DFT results

1. LiNO₃ (space group R-3c, No. 167): evGW0 from r²SCAN least direct gap by evGW0 8.41 eV
2. SF6 (space group C2/m): evGW0 from r²SCAN least direct gap by evGW0 13.55 eV
3. scheelite-type BaMoO4 (space group I41/a): evGW0 from r²SCAN least direct gap by evGW0 6.96 eV [measured: optical gap 4.3 eV (scheelite, powder, solid-state synthesis at 900 C, crystallite size 154 nm, UV-Vis absorption)]
4. Tl3S2 (space group Pm): evGW0 from r²SCAN least direct gap by evGW0 1.10 eV
5. scheelite CaO₄W: evGW0 from r²SCAN least direct gap by evGW0 6.90 eV
6. AlGa₂N₃ (space group Imm2, No. 44): evGW0 from r²SCAN least direct gap by evGW0 4.37 eV [measured: AlGa2N3 (alloy, P63mc): band gap 4.09 eV (film, photoluminescence peak)]
7. C₃H₈S₂ (space group P2₁/c, No. 14): evGW0 from r²SCAN least direct gap by evGW0 7.25 eV
8. Ba2O(SeO4) (space group C2/m): evGW0 from r²SCAN least direct gap by evGW0 5.00 eV